When unstrained MgCdC2O6 (R-3) is measured, the volume is 10.30 Å³/atom (diffraction). According to PBEsol, dolomite-type MgCdC<sub>2</sub>O<sub>6</sub> (-3% uniaxial strain parallel to [11-20]) has a cell volume per atom of 10.2 A^3/atom.
According to MACE-MPA-0 (machine-learned potential), Cs2ThI6 [No. 225] has a cell volume per atom of 51.5 A^3/atom.
According to PBEsol, Pd<sub>2</sub>TeSe<sub>6</sub> [#162] has a cell volume per atom of 20.8 A^3/atom.
At the PBEsol level, Pd<sub>4</sub>Ag<sub>2</sub>Hg [#71] shows a cell volume per atom of 15.8 A^3/atom.
According to r²SCAN+D3(BJ), Nb<sub>5</sub>Se<sub>2</sub> [#139] has a cell volume per atom of 18.6 A^3/atom.
According to PBEsol, Hf<sub>2</sub>TaCo<sub>9</sub> [#166] ((0001) in-plane biaxial strain of +0.75%) has a cell volume per atom of 12.2 A^3/atom.
At the LDA level, Bi<sub>2</sub>TeI [#166] ((0001) in-plane biaxial strain of -0.8%) shows a cell volume per atom of 35.5 A^3/atom.
According to PET-OMat-S (machine-learned potential), CaSn2Te3 [P-3m1] (+2% biaxial strain in the (0001) plane) has a cell volume per atom of 33.9 A^3/atom.